Calculated properties

Q: What does WC give for monoclinic SbGa₃NAs₃ [Pm]?
A: The volume is 21.2 Å³ per atom.

Task: estimate the r2SCAN result for cubic Nb₂MoRu [Fm3̄m].
Answer: volume 16.2 Å³ per atom

Task: estimate the PBEsol result for tetragonal ScZnIn₂ [P4/mmm].
Answer: volume 19.7 Å³ per atom

Q: What does optB88-vdW give for TiMo2Ru [Immm]?
A: The volume is 15.2 Å³ per atom.

Q: What does PET-MAD-S 1.6 (machine-learned potential) give for hexagonal Sc₂As [P6̄2m]?
A: The volume is 19.7 Å³ per atom.

Experimentally, unstrained CdTe (F-43m) has a volume of 34.01 Å³/atom (diffraction).
Q: What does r2SCAN give for wurtzite cadmium(II) telluride [P6₃mc] (+1% isotropic strain within the (112̄0) plane)?
A: The volume is 35.6 Å³ per atom.

When unstrained Nb3Rh (Pm-3n) is measured, the volume is 16.73 Å³/atom (diffraction).
Task: estimate the AM05 result for Cr3Si-type Nb₃Rh (+1.5% isotropic strain within the (001) plane).
Answer: volume 17.1 Å³ per atom

Task: estimate the rVV10 result for monoclinic Zr₂Te₃SeCl₄ [Cm].
Answer: volume 28.3 Å³ per atom

Task: estimate the PBEsol result for infinite-layer CaCuO₂ (+0.75% strain applied along the [110] axis).
Answer: volume 11.5 Å³ per atom

Q: What does PBEsol give for rhombohedral Sc₂Pd₃In₂ [R3̄m]?
A: The volume is 18.7 Å³ per atom.

Task: estimate the PET-OMAD-S (machine-learned potential) result for cubic ordered Hf₀.₂₅Zr₀.₇₅P [Pm3̄m].
Answer: volume 17.8 Å³ per atom

Task: estimate the PET-MAD-S 1.6 (machine-learned potential) result for monoclinic K₂SnSeTe [P2₁/m].
Answer: volume 39.3 Å³ per atom

Q: What does MACE-MPA-0 (machine-learned potential) give for tetragonal Ba₂PdAgC [P4/mmm]?
A: The volume is 28.6 Å³ per atom.

Q: What does r2SCAN give for trigonal Y₃PTe₂ [P3̄m1]?
A: The volume is 27.1 Å³ per atom.

Measurements on In2O3 (R-3c) find a volume of 12.61 Å³/atom (diffraction).
Q: What does PET-OMat-S+D3(BJ) (machine-learned potential) give for In2O3 [P31c]?
A: The volume is 13.8 Å³ per atom.

Task: estimate the PBEsol result for monoclinic ordered Ta₀.₅Nb₀.₅Pd₅ [C2/m].
Answer: volume 14.9 Å³ per atom

Task: estimate the BLYP result for tetragonal YRuIrGa₂ [I4̄m2].
Answer: volume 19.2 Å³ per atom

Experimentally, CdF2 (Fm-3m) has a volume of 13.03 Å³/atom (diffraction).
Task: estimate the rSCAN result for fluorite CdF2 [Fm-3m].
Answer: volume 13.1 Å³ per atom

In experiments on TiCu (P4/nmm), the volume is 14.22 Å³/atom (diffraction).
Task: estimate the GAM result for γ-TiCu [P4/nmm].
Answer: volume 14.8 Å³ per atom

Task: estimate the HISS result for Hf6Al3CN2 [C2/m].
Answer: volume 15.9 Å³ per atom

Q: What does HSE06 give for rhombohedral RbTlPb₂Cl₆ [R3]?
A: The volume is 35.0 Å³ per atom.

Task: estimate the PBEsol result for W2MoNi [P4/mmm].
Answer: volume 14.3 Å³ per atom

When SiS2 (I-42d) is measured, the volume is 21.34 Å³/atom (diffraction).
Task: estimate the rVV10 result for CdI2-type silicon(IV) sulfide.
Answer: volume 18.7 Å³ per atom

Experimentally, HfPtSi (Pnma) has a volume of 15.91 Å³/atom (diffraction).
Task: estimate the PBEsol result for orthorhombic HfPtSi [Pnma].
Answer: volume 15.7 Å³ per atom

In experiments on AuSn (P63/mmc), the volume is 22.35 Å³/atom (diffraction).
Q: What does r2SCAN give for tetragonal AuSn [I4/mmm]?
A: The volume is 23.2 Å³ per atom.

Experimentally, unstrained GeO2 (P42/mnm) has a volume of 9.26 Å³/atom (diffraction).
Q: What does PBEsol give for alpha-cristobalite germanium oxide [P4₁2₁2] (-0.5% isotropic strain within the (100) plane)?
A: The volume is 14.7 Å³ per atom.

Task: estimate the r2SCAN result for Ta5Ru [C2/m] (+1.5% uniaxial strain along [010]).
Answer: volume 17.2 Å³ per atom

Q: What does HSE06 give for orthorhombic Au₃Sn [Pmmn]?
A: The volume is 19.1 Å³ per atom.

Q: What does BEEF-vdW give for tetragonal Ca₂SrTi₂O₇ [I4/mmm]?
A: The volume is 12.7 Å³ per atom.

Task: estimate the r2SCAN result for rhombohedral CaHgSe₂ [R3̄m].
Answer: volume 25.3 Å³ per atom

Task: estimate the rev-vdW-DF2 result for rhombohedral zinc silicon nitride [R3m].
Answer: volume 10.6 Å³ per atom

Q: What does SevenNet-l3i5 (machine-learned potential) give for rhombohedral zinc fluorozirconate [R3̄] (remark: doubtful)?
A: The volume is 17.1 Å³ per atom.